Computed values

Formula, Space group, System, Functional, Result, experiment
rhombohedral europium(II) carbonate, No. 160, -, PBE, unit-cell edge length a 5.147 Å; c-axis length 8.641 Å; crystallographic density Dx 5.327 g/cc; mean nearest-neighbor separation 1.551 Å; minimum distance from C to its nearest neighbors 1.299 Å; longest C bond length in the first coordination shell 1.299 Å, -
orthorhombic manganese disulfide, No. 58, -, PBEsol, unit-cell edge length a 4.626 Å; b lattice parameter 5.480 Å; c-axis length 3.186 Å; crystallographic density Dx 4.896 g/cc; mean nearest-neighbor separation 2.207 Å, "MnS2 (hauerite, Pa-3): density = 3.46 g/cm³ (from specific gravity)"
Au2CuIn3Sn6, Cm, -, PBEsol, unit-cell edge length a 23.66 Å; b lattice parameter 4.329 Å; c-axis length 5.794 Å; crystallographic density Dx 8.475 g/cc; mean nearest-neighbor separation 2.785 Å; β (conventional cell) 90.92 deg, -
ZrMo5N6, C2/m, -, r2SCAN, unit-cell edge length a 14.99 Å; b lattice parameter 2.903 Å; c-axis length 5.723 Å; crystallographic density Dx 8.736 g/cc; mean nearest-neighbor separation 2.164 Å; β (conventional cell) 90.12 deg, -
trigonal WHf₂SiO₈, No. 156, P = 2 GPa, PBEsol, unit-cell edge length a 5.843 Å; c-axis length 10.13 Å; crystallographic density Dx 3.865 g/cc; mean nearest-neighbor separation 1.767 Å; minimum distance from W to its nearest neighbors 1.845 Å; longest W bond length in the first coordination shell 1.865 Å, -
AuBe5-type ZrCu₅, -, -, PBEsol, unit-cell edge length a 6.796 Å; crystallographic density Dx 8.655 g/cc; mean nearest-neighbor separation 2.531 Å, a = 6.87 Å
cubic calcium zirconate, No. 221, -, PBEsol, unit-cell edge length a 4.095 Å; crystallographic density Dx 4.335 g/cc; mean nearest-neighbor separation 2.217 Å; minimum distance from Ca to its nearest neighbors 2.896 Å; longest Ca bond length in the first coordination shell 2.896 Å, "a = 4.02 Å (diffraction); CaZrO3 (perovskite type, Pnma): density = 4.621 g/cm³ (X-ray cell volume)"
KNbH3, Pm-3m, +1% biaxial strain in the (111) plane, PBE, unit-cell edge length a 4.004 Å; crystallographic density Dx 3.494 g/cc; mean nearest-neighbor separation 2.165 Å; minimum distance from H to its nearest neighbors 2.002 Å; longest H bond length in the first coordination shell 2.002 Å; strain perpendicular to the (111) plane -0.501 %, -
tetragonal VTaC₂, No. 123, -, PBE, unit-cell edge length a 3.078 Å; c-axis length 4.333 Å; crystallographic density Dx 10.35 g/cc; mean nearest-neighbor separation 2.167 Å, -
monoclinic La₃Sc₂N₅, No. 12, P = 6 GPa, PBEsol, unit-cell edge length a 11.66 Å; b lattice parameter 3.416 Å; c-axis length 8.488 Å; crystallographic density Dx 6.526 g/cc; mean nearest-neighbor separation 2.321 Å, -
orthorhombic ZrGeTe₄, No. 36, -, r²SCAN+D3(BJ), unit-cell edge length a 4.006 Å; b lattice parameter 16.16 Å; c-axis length 11.06 Å; crystallographic density Dx 6.256 g/cc; mean nearest-neighbor separation 2.732 Å; minimum distance from Ge to its nearest neighbors 2.682 Å, "a = 3.986, b = 15.95, c = 11.021 Å (orthorhombic layered, single crystal XRD, on the paper's own axes)"
GdCo6Ni3As5, P63/mmc, -, PBE+U, unit-cell edge length a 6.910 Å; c-axis length 10.33 Å, -
tetragonal Ga₄PBi₂Sb, No. 121, P = 2 GPa, PBEsol, unit-cell edge length a 5.960 Å; c-axis length 11.98 Å; crystallographic density Dx 6.633 g/cc; mean nearest-neighbor separation 2.480 Å; minimum distance from Bi to its nearest neighbors 2.666 Å; longest Bi bond length in the first coordination shell 2.666 Å, -
monoclinic K₆Cr₂O₇, No. 14, -, PBE+U, unit-cell edge length a 6.626 Å; b lattice parameter 9.224 Å; c-axis length 11.34 Å; β (conventional cell) 123.7 deg, -
orthorhombic MgZnGeO₄, No. 74, "ε_[100] = -2%, uniaxial", PBEsol, unit-cell edge length a 5.756 Å; b lattice parameter 5.889 Å; c-axis length 8.664 Å; crystallographic density Dx 5.118 g/cc; mean nearest-neighbor separation 1.932 Å; minimum distance from O to its nearest neighbors 1.877 Å, -
GaAlN2, Cm, +2% biaxial strain in the (001) plane, PBE, unit-cell edge length a 11.88 Å; b lattice parameter 3.237 Å; c-axis length 7.429 Å; crystallographic density Dx 4.510 g/cc; mean nearest-neighbor separation 1.937 Å; minimum distance from Ga to its nearest neighbors 1.961 Å, -